Task: estimate the r2SCAN+rVV10 result for the tetragonal Cd2SeS(110) surface (space group I-42d, no. 122).
Answer: semilocal IP 6.12 eV and EA (semi-local DFT) 4.83 eV

Q: What does DFT-LDA give for cubic IrMoTi2 (space group Fm-3m, no. 225)?
A: The bulk modulus B is 240 GPa.

Q: What does rev-vdW-DF2 give for trigonal Zr3NaTe6 (space group P-3m1, no. 164)?
A: The atomic volume is 29.1 Å³ per atom.

Task: estimate the DD-r2SCANH with spin-orbit coupling result for monoclinic Nb2O13Se4 (space group Pc, no. 7).
Answer: calculated Eg 4.50 eV

Q: What does HSE06 hybrid DFT give for LaCuOTe (space group P4/nmm)?
A: The calculated Eg is 2.29 eV.
Measurements on it find a band gap of 2.4 eV (powder, optical measurement).

Task: estimate the r2SCAN+rVV10 result for hexagonal ZnBaOTe (space group P63mc, no. 186).
Answer: bulk modulus B 51 GPa

Task: estimate the r2SCAN meta-GGA result for the orthorhombic CoFeZr(013) surface (space group Imma, no. 74).
Answer: work function φ 4.04 eV

Task: estimate the r2SCAN+rVV10 result for orthorhombic lithium tetrafluoroantimonate (LiSbF4) (space group P212121, no. 19) (nonmagnetic calculation).
Answer: ρ_calc 4.33 g/cm³ and cohesive energy of the solid 4.05 eV atom⁻¹

Q: What does r2SCAN meta-GGA give for cubic Hf32C31 (space group Pm-3m, no. 221) (nonmagnetic calculation)?
A: The E_form is -1.09 eV atom⁻¹.

Task: estimate the r2SCAN meta-GGA result for tetragonal Pd3Zr7 (space group P4/mmm, no. 123).
Answer: E_form -0.43 eV atom⁻¹

Task: estimate the GGA-PBEsol result for layered perovskite MoSr2O4 (space group I4/mmm, no. 139).
Answer: atomic volume 13.7 Å³ per atom

Q: What does r2SCAN+rVV10 give for orthorhombic Y2CaS4 (space group Pnma, no. 62)?
A: The net spin moment is 0.00 μB per atom.

Q: What does r2SCAN+rVV10 give for K4SeBr2 (space group I41/amd)?
A: The atomic volume is 36.3 Å³ per atom.

Q: What does r2SCAN meta-GGA give for hexagonal Co3Mn2Si (space group P63/mmc, no. 194)?
A: The ⟨γ⟩_Wulff is 2.178 J/m², the degree of flatness of the equilibrium particle shape is 1.01, the particle elongation (Gibbs–Wulff construction) is 1, the sphericity of the equilibrium crystal shape is 0.98 and the formation energy of a 5 nm nanoparticle is -0.068 eV atom⁻¹.

Task: estimate the G0W0 from r2SCAN (with r2SCAN's spin-orbit coupling added) result for HgGa4As4S (space group R3m).
Answer: calculated direct bandgap Eg,dir (G0W0 with SOC) 1.00 eV and calculated G0W0+SOC direct–fundamental gap difference 0.00 eV

Q: What does r2SCAN meta-GGA give for half-Heusler SnAuSc?
A: The E_form is -0.85 eV atom⁻¹.

Q: What does r2SCAN meta-GGA give for orthorhombic In4La (space group Cmmm, no. 65)?
A: The average vacancy-set energy is 0.67 eV.

Task: estimate the r2SCANh result for shandite-type Sn2Ni3S2.
Answer: net spin moment 0.00 μB per atom

Task: estimate the r2SCAN+rVV10 result for a (331) slab of cubic elemental silver (Ag) (space group Fm-3m, no. 225).
Answer: surface energy γ 1.33 J/m²
When Ag (Fm-3m) is measured, the mean surface energy is 1.14 J/m².

Task: estimate the r2SCAN meta-GGA result for the (102) surface of MnFe (space group Pmma).
Answer: work function φ 4.28 eV

Task: estimate the the study of a defect (r2SCAN, against HSE06's band edges) result for nitrogen at the oxygen position (NO) in monoclinic Cu2GeO3 (space group Cc, no. 9).
Answer: E_f(defect) at EF = (EV + EC)/2 for the most favorable chemical potentials 1.77 eV

Q: What does r2SCAN meta-GGA give for Mg3WN4 (space group Pmn21)?
A: The ρ_calc is 5.05 g/cm³, the formation energy with respect to competing phases is -153 meV atom⁻¹ and the cohesive energy of the solid is 5.11 eV atom⁻¹.

Task: estimate the r2SCAN meta-GGA result for the monoclinic BiCsSiS4(20-1) surface (space group P21/c, no. 14).
Answer: surface energy γ 0.19 J/m²

Q: What does r2SCAN+rVV10 give for CdS2O6F2 (space group P-3)?
A: The bulk modulus B is 19 GPa.

Q: What does GGA-PBEsol give for MnPd72Si23 (space group P1)?
A: The atomic volume is 14.2 Å³ per atom.

Task: estimate the r2SCAN+rVV10 result for rhombohedral Al3Fe8 (space group R-3m, no. 166).
Answer: maximum atomic magnetic moment μ_max 2.68 Bohr magnetons, saturation magnetization 1.72 T, abs((N_↑ − N_↓)/(N_↑ + N_↓)) at EF 68 % and energy advantage of parallel spin alignment over the best alternative arrangement 18 meV per magnetic atom

Q: What does HSE06 hybrid DFT give for orthorhombic P4Se3S3 (space group Pmc21, no. 26)?
A: The calculated smallest direct gap is 1.03 eV.

Task: estimate the r2SCAN meta-GGA result for orthorhombic SnZn10Rh18B8 (space group Amm2, no. 38) (nonmagnetic calculation).
Answer: E_form -0.47 eV atom⁻¹

Q: What does HSE06 hybrid DFT give for rhombohedral SnIn2ZnO6 (space group R3, no. 146)?
A: The atomic volume is 12.0 Å³ per atom.

Q: What does r2SCAN meta-GGA give for Hf3Ru3SiP2 (space group P-62m)?
A: The bulk modulus B is 230 GPa.

Task: estimate the r2SCAN meta-GGA result for the monoclinic V6SiC3(20-1) surface (space group P21/m, no. 11).
Answer: surface energy γ 2.32 J/m²

Q: What does r2SCAN meta-GGA give for cubic GaCo4CuO8 (space group F-43m, no. 216)?
A: The shear modulus G is 91 GPa and the Young's modulus is 242 GPa.